| Formula | Symmetry | System | Method | Remark | Computed direct band gap [eV] | expt. |
|---|---|---|---|---|---|---|
| rock-salt GaN | Fm-3m, #225 | - | vdW-DF-cx | - | 2.666 | GaN (2H, P63mc): band gap = 3.4 eV |
| ordered Ga0.5Al0.5BN2 | Cm, #8 | (001) plane strained biaxially by -2.4% | HSE06@PBE | - | 5.209 | - |
| Sc2YAlO6 | R3 | - | DFT-PBE | - | 4.467 | - |
| ordered SnS1.25Se0.75 | P3m1, #156 | -4.5% (0001) biaxial strain, out-of-plane dimension fixed | B3LYP | - | 1.598 | unstrained SnS1.25Se0.75 (alloy, P-3m1): optical gap = 1.71 eV (300 K, piezoreflectance) |
| hexagonal antiperovskite SbBa3N | P63/mmc | - | hybrid DFT (HSE06) | - | 1.520 | - |
| ordered Sn0.25Ge0.75S0.5Se0.5 | Pm, #6 | - | GLLB-SC | - | 1.620 | - |
| SnSSe | C2/m, #12 | +2% uniaxial deformation along [010], cell otherwise fixed | PBEsol0 | - | 2.119 | - |
| Zr6TiGeO16 | C2 | - | revTPSS | - | 3.721 | - |
| CdS | P63/mmc, #194 | - | HSE06@PBE | - | 1.653 | CdS (P63mc): band gap = 2.42 eV |
| 10H-ZnS | - | relaxed from P63mc polymorph 1 | PBE0@PBE | - | 3.916 | ZnS (sphalerite, F-43m): band gap = 3.6 eV |
| AlLuO3 | P-3m1 | - | DFT-PBE | - | 3.183 | - |
| Y2HgSe4 | P3m1 | at 1.5 GPa | DFT-PBE | doubtful: the gap is so narrow that the bands may be crossed or inverted | 0.030 | - |